Computed values

Compound; Symmetry; System; Theory; Result; lab value
BiMg2AlO6; R3; compare: mixture; BEEF-vdW; "E_f (BEEF-vdW) -2.119 eV per atom; formation energy uncertainty from the BEEF-vdW ensemble 0.292 eV per atom; ensemble error estimate for the energy with respect to the mixture of competing phases 12 meV/atom; ensemble fraction with E < E(competing-phase mixture) 0.0 %"; -
thallium gallium selenide; R-3m, #166; non-spin-polarized; PBE; cell volume per atom 25.1 Å³ per atom; TlGaSe2 (I4/mcm): volume 26.01 Å³/atom (diffraction)
Li4Cu2Se3; Immm; -; r2SCANh; "computed minimum direct energy gap 2.12 eV; ρ_calc 4.28 g/cm3; energy above the lowest-energy combination of other phases 24 meV/atom"; -
LaV2B6; Immm, #71; -; r2SCAN; cell volume per atom 10.0 Å³ per atom; -
PdCrCl6; P2/c; -; r2SCAN+U; "ρ_calc 3.19 g/cm3; energy above the lowest-energy combination of other phases 10 meV/atom"; -
Mn5F14; P-1, #2; -; r2SCAN+U; cell volume per atom 13.0 Å³ per atom; -
caesium calcium chloride; I4/mcm, #140; -; r2SCAN; r2SCAN high-frequency relative permittivity 2.66; -
Ga(SO4)F; Cm, #8; -; r2SCAN+rVV10; cell volume per atom 12.1 Å³ per atom; -
MnOBr; P21/m, #11; -; r2SCAN+rVV10; "ρ_calc 4.59 g/cm3; energy above the lowest-energy combination of other phases 56 meV/atom; E_coh per atom 4.19 eV per atom"; -
beryllium telluride; F-43m, #216; -; r2SCAN; "ρ_calc 5.01 g/cm3; energy above the lowest-energy combination of other phases -465 meV/atom; E_coh per atom 3.50 eV per atom"; density 5.09 g/cm³, cohesive energy 661 kJ/mol (heats of formation)
CeB4C2; I4/mmm; -; r2SCAN; "ρ_calc 5.80 g/cm3; energy above the lowest-energy combination of other phases 248 meV/atom; E_coh per atom 6.51 eV per atom; electronic DOS g(E_F) 0.35 per eV per atom"; -
Cu2ZnTcO6; P-1, #2; -; r2SCAN; E_f -1.16 eV per atom; -
TaMoO4; I41md, #109; -; r2SCAN+U; "spin polarisation of the current along its most favourable direction 0.0 %; maximum altermagnetic splitting ΔE_max 0.00 eV; average altermagnetic spin splitting 0.000 eV; E(lowest non-altermagnetic order) − E(lowest altermagnetic order) -0.7 meV per magnetic atom"; -
Si4H9Cl5; P1, #1; -; r2SCAN+D4; E_f -0.43 eV per atom; -
V6PtAu; Pm-3; -; r2SCAN; "ρ_calc 10.24 g/cm3; E_coh per atom 4.94 eV per atom; electronic DOS g(E_F) 0.85 per eV per atom"; -
RbB2F7; Cm, #8; -; r2SCAN0; computed bandgap energy 11.57 eV; -